First-principles data

HfHgF6 [No. 148] was studied in r²SCAN+rVV10, where its mass density equals 6.77 g/cm3, its ΔE vs. competing phases equals 65 meV atom⁻¹ and its cohesive energy equals 4.72 eV atom⁻¹.

Within G₀W₀@HSE06, NiMnO2 [R-3m] (start: HSE06) is found to have a HSE06+G0W0 band gap of 3.79 eV, a minimum direct quasiparticle gap within a single spin channel (G_0W_0, HSE06 starting point) of 4.07 eV, a CBM spin splitting ΔE_CBM (G₀W₀/HSE06) of 0.00 eV and a valence band edge spin splitting (HSE06+G0W0) of 0.00 eV.

Within DFT (PBE), LuB3O6 [No. 9] is found to have a volume of 8 Å3/atom.

Within DFT (r2SCAN), Ti2KH7 [No. 38] is found to have a mass density of 2.03 g/cm3 and a cohesive energy of 2.97 eV atom⁻¹.

Within r²SCAN+U, chromium(III) fluoride [No. 70] is found to have a volume of 12 Å3/atom.

Within hybrid DFT (HSE06), titanium difluoride [No. 225] is found to have a net spin moment of 0.0 μB/atom.

GdCs5S4 [No. 82] was studied in DFT (PBE), where its net spin moment equals 0.7 μB/atom.

Within DFT (r2SCAN), MnTaSi [No. 62] is found to have a formation energy from the elements of -0.6 eV atom⁻¹.

Within hybrid DFT (HSE06), Ag4P2O7 [No. 8] is found to have a calculated bandgap energy of 2.4 eV.

In experiments on NaTl (Fd-3m), the volume is 26.19 Å³/atom (diffraction). Within DFT (PBE), Zintl phase sodium thallide is found to have a volume of 28 Å3/atom.

BeNi6Si2 [No. 189] (no spin) was studied in DFT (r2SCAN), where its calculated bandgap energy equals 0.0 eV.

Within r²SCAN+rVV10, nickel hydrogencyanamide [No. 58] is found to have a site magnetic moment (max.) of 1.60 μB, a saturation magnetization of 0.26 T and an energy by which FM order is favored over the best competing order of 3 meV per magnetic atom.

Fe2CaTeF4 [No. 166] was studied in r²SCAN+U, where its net spin moment equals 0.0 μB/atom.

Within DFT (r2SCAN), OsRuTe4 [No. 10] (species: H2O, start: crystal) is found to have an exothermicity of the H2O uptake reaction of 0.65 eV per molecule and a H2O uptake by weight in the first reaction step of 0.0 %.

K2CoFeO4 [Pc] was studied in r²SCAN+U, where its volume equals 16 Å3/atom.

Within hybrid DFT (HSE06), RbBi2IF6 [Cmmm] is found to have a calculated smallest direct gap of 4.61 eV.